First-principles data

Within HSE, BaAuZn₂Pb [#107] is found to have a computed electronic band gap of 0.00 eV.
Within HSE, Y₂Sc₂BiS₃ [#65] is found to have an electronic density of states near the Fermi level (within about 0.2 eV) of 0.364 states/eV per atom.
A sheet of HfZrS2Te2 was studied in GGA-PBEsol (remark: without LO-TO splitting), where its highest optical phonon frequency at Γ equals 305 cm-1.
In2GaAl2P5 [I-4m2] was studied in evGW@r²SCAN, where its computed electronic band gap equals 2.39 eV.
N-Nb2O5 [C2/m] was studied in HSE (remark: doubtful: the result may have an error that comes from the set-up or the analysis), where its distance from oxygen to the furthest atom in its first coordination sphere equals 2.007 Å.
Within HSEsol, Ti2RuNi2Si5 [I4mm] (I4mm order with 69% unlike pairs) is found to have an electronic density of states near the Fermi level (within about 0.4 eV) of 0.333 states/eV per atom.
TaVPt₂ [#123] was studied in PET-OMat-S (machine-learned potential), where its ΔHf equals -0.58 eV atom⁻¹.
C₁₂H₁₄N₄O₆Zn [#2] was studied in r²SCAN+D3(BJ), where its me* equals 1.77 m_0.
Within HISS, Sr5Ag [P4/mmm] (-2% biaxial strain in the (100) plane) is found to have a computed electronic band gap of 0.00 eV.
ordered Ba₁.₅Ca₀.₅GeO₄ [#164] was studied in rigid-ion Morse (force field), where its compression modulus equals 69 GPa.
MgNi₄Sb₂ [#166] was studied in MS1 (remark: doubtful: it includes the strain energy of another functional's geometry), where its ΔHf equals -0.11 eV atom⁻¹.
W₃SnSe₈ [#187] was studied in r²SCAN-L (remark: doubtful: it includes the strain energy of another functional's geometry), where its ΔHf equals -0.38 eV atom⁻¹.
Within DFT-LDA, Sn2Ge2SeTe3 [Cm] (+1.5% shear strain between [010] and [001]) is found to have a computed Eg^dir of 0.425 eV.
Al₃Ga₃S₆TeSe₂ [#8] (+2% biaxial strain in the (001) plane) was studied in GGA-PBEsol, where its hole effective mass (harmonic mean over directions) equals 0.791 m_0, its strain energy per atom equals 3.873 meV per atom and its avg. in-plane stress (+ = tension) equals 1.419 GPa.
CaSrZr2O6 [I-42m] (at 4 GPa) was studied in r²SCAN, where its computed Eg^dir equals 4.378 eV.
InTe₂ [#164] (-0.5% biaxial strain in the (10-10) plane) was studied in r²SCAN+SOC, where its electronic density of states near the Fermi level (within about 0.2 eV) equals 0.536 states/eV per atom and its average Fermi velocity equals 7.076 10⁵ m/s.
V₃MnAl₂C₂ [#156] was studied in r²SCAN, where its computed electronic band gap equals 0.00 eV.
Within r²SCAN, AgGaS2 [R3m] is found to have a me* of 0.31 m_0.
Within optB88-vdW+SOC, Ti₂Co₃Al [#123] is found to have a computed electronic band gap of 0.00 eV.
Within MACE-MPA-0 (machine-learned potential), CdSnZn₂Te₄ [#12] is found to have a lowest zone-center optical phonon frequency (negative if imaginary) of 26.84 cm-1.
Within vdW-DF-C09, rock-salt RbF (-1% uniaxial strain along [001]) is found to have a me* of 0.46 m_0.
SrAg2GeS2Se2 [P1] (-3% biaxial strain in the (010) plane, other dimensions held) was studied in GW (G0W0@HSE06), where its computed Eg^dir equals 1.292 eV.
Within WC, CaB₂O₃F₂ [#157] (on the lattice of SrB2O3F2) is found to have a hole effective mass (harmonic mean over directions) of 1.737 m_0.
CaFeSi₂ [#63] (at 10 GPa) was studied in BEEF-vdW, where its net magnetization equals 0.00 μ_B/atom.
Mo₃GaC₂ [#194] was studied in TPSS (remark: doubtful: it includes the strain energy of another functional's geometry), where its ΔHf equals -0.09 eV atom⁻¹.
BaRhIrSn₂ [#129] was studied in GGA-PBEsol, where its ΔHf equals -0.53 eV atom⁻¹.
Ag₂HgSnSe₄ [#31] was studied in HSE, where its computed Eg^dir equals 0.464 eV.
Within rVV10, CAl₄Cl₆O [#160] (at 1 GPa) is found to have an atomic volume of 24.5 A^3/atom.
Zr₄SnS₁₀ [#12] was studied in HSE06+D3(BJ), where its computed Eg^dir equals 1.776 eV.
NaRhS₂ [#166] was studied in PBEsol+DMFT, where its maximum long-time d-shell magnetic moment in the paramagnetic phase equals 0.000 μ_B and its largest equal-time local magnetic moment of any d shell equals 1.157 μ_B.
Within GGA-PBEsol, CaCd [#62] is found to have a Debye temperature (elastic) of 187.0 K.
Within GGA-PBEsol, Mg2V2O7 [P-1] is found to have an a-axis lattice constant of 4.943 Å, a cell length b of 5.412 Å, a length of lattice vector c of 10.55 Å, a crystal density of 3.287 g/cm3 and a mean nearest-neighbour distance of 1.762 Å. Measurements on it find a = 4.928, b = 5.416, c = 10.67 Å (powder X-ray diffraction, on the paper's own axes) and a density of 3.26 g/cm³ (triclinic, calculated from X-ray cell).